{"formula": "orthorhombic AsGa2In2P3", "sg": "Fmm2, #42", "xc": "PET-OMAD-S (machine-learned potential)", "V/N [Å3/atom]": 23.3}
{"formula": "Co4HfZrSi2Ge2", "sg": "Amm2", "xc": "DFT-PBE", "V/N [Å3/atom]": 14.1}
{"formula": "MgCuP", "sg": "Pnma", "xc": "PET-OMat-S (machine-learned potential)", "V/N [Å3/atom]": 14.9}
{"formula": "β-Mn2O7V2", "sg": "C2/m, #12", "measured": "volume 12.85 Å³/atom (diffraction)", "xc": "DFT-PBE", "V/N [Å3/atom]": 12.6}
{"formula": "β-quartz GeO2", "measured": "GeO2 (P42/mnm): volume 9.22 Å³/atom (diffraction)", "xc": "SevenNet-l3i5+D3(BJ) (machine-learned potential)", "V/N [Å3/atom]": 16.5}
{"formula": "tetragonal Cu4TiW3", "sg": "I4mm, #107", "xc": "vdW-DF-cx", "V/N [Å3/atom]": 13.9}
{"formula": "chalcopyrite AgGaS2", "sg": "I-42d, #122", "measured": "volume 21.15 Å³/atom (diffraction)", "xc": "PET-OMat-S (machine-learned potential)", "V/N [Å3/atom]": 22.1}
{"formula": "Ta2Si", "sg": "I4/mcm", "xc": "SevenNet-0 (machine-learned potential)", "V/N [Å3/atom]": 16.3}
{"formula": "monoclinic Ge4NbRe", "sg": "C2/m, #12", "xc": "MACE-MPA-0 (machine-learned potential)", "V/N [Å3/atom]": 15.6}
{"formula": "Ag3In", "sg": "P-3m1", "measured": "Ag3In (Pm-3m): volume 17.79 Å³/atom (diffraction)", "xc": "DFT-PBEsol", "V/N [Å3/atom]": 18.1}
{"formula": "ScAlN2", "sg": "P4/mmm", "xc": "r²SCAN+rVV10", "V/N [Å3/atom]": 10.0}
{"formula": "orthorhombic GaIn3Sb4", "sg": "Pmm2, #25", "xc": "DFT-PBEsol", "V/N [Å3/atom]": 33.1}
{"formula": "trigonal GeO8Si3", "sg": "P3m1, #156", "xc": "SevenNet-0 (machine-learned potential)", "V/N [Å3/atom]": 18.2}
{"formula": "wurtzite CdO", "measured": "CdO (Fm-3m): volume 12.94 Å³/atom (diffraction)", "xc": "DFT-PBEsol", "V/N [Å3/atom]": 16.1}
{"formula": "tetragonal Na2O12SrV4", "sg": "P4/nbm, #125", "measured": "volume 14.77 Å³/atom (diffraction)", "xc": "PET-OMAD-S+D3(BJ) (machine-learned potential)", "V/N [Å3/atom]": 14.0}
{"formula": "orthorhombic Ag2O3", "sg": "Fdd2, #43", "measured": "volume 12.36 Å³/atom (diffraction)", "xc": "DFT-PBEsol", "V/N [Å3/atom]": 12.3}
{"formula": "cubic SnTe", "measured": "volume 31.45 Å³/atom (diffraction)", "xc": "DFT-PBEsol", "V/N [Å3/atom]": 30.9}
{"formula": "Co2O3", "sg": "R-3c", "xc": "SevenNet-l3i5 (machine-learned potential)", "V/N [Å3/atom]": 9.1}
{"formula": "monoclinic AlAsGa3In2Sb5", "sg": "Cm, #8", "xc": "PET-OMat-S (machine-learned potential)", "V/N [Å3/atom]": 31.1}
{"formula": "monoclinic Bi4Se5Te", "sg": "C2/m, #12", "xc": "PET-OMat-S+D3(BJ) (machine-learned potential)", "V/N [Å3/atom]": 29.3}
{"formula": "rhombohedral GaLuO3", "sg": "R3c, #161", "xc": "DFT-PBEsol", "V/N [Å3/atom]": 11.1}
{"formula": "zircon DyO4V", "measured": "volume 13.42 Å³/atom (diffraction)", "xc": "MACE-MPA-0 (machine-learned potential)", "V/N [Å3/atom]": 13.9}
{"formula": "monoclinic CdO7V2Zn", "sg": "C2, #5", "xc": "AM05", "V/N [Å3/atom]": 13.1}
{"formula": "tetragonal FeZr2", "sg": "I4/mcm, #140", "measured": "volume 19.01 Å³/atom (diffraction)", "xc": "DFT-r2SCAN", "V/N [Å3/atom]": 18.6}
{"formula": "GeSi2O6", "sg": "C222", "xc": "DFT-PBEsol", "V/N [Å3/atom]": 14.6}
{"formula": "orthorhombic Ta2W", "sg": "Fmmm, #69", "xc": "EAM (force field)", "V/N [Å3/atom]": 17.2}
{"formula": "WMo2", "sg": "Fmmm", "xc": "DFT-r2SCAN", "V/N [Å3/atom]": 15.8}
{"formula": "monoclinic MgS3Zn2", "sg": "Cm, #8", "xc": "optB88-vdW", "V/N [Å3/atom]": 21.4}
{"formula": "monoclinic As3Ca", "sg": "C2/m, #12", "measured": "As3Ca (P-1): volume 22.86 Å³/atom (diffraction)", "xc": "DFT-r2SCAN", "V/N [Å3/atom]": 23.4}
{"formula": "tetragonal InSn", "sg": "I-4m2, #119", "xc": "DFT-PBE", "V/N [Å3/atom]": 28.3}
{"formula": "orthorhombic Ge10Si3Sn3", "sg": "Imm2, #44", "xc": "DFT-PBE", "V/N [Å3/atom]": 25.4}
{"formula": "orthorhombic Br2ClCs2I3Sn", "sg": "Fmm2, #42", "xc": "PET-OMAD-S (machine-learned potential)", "V/N [Å3/atom]": 38.9}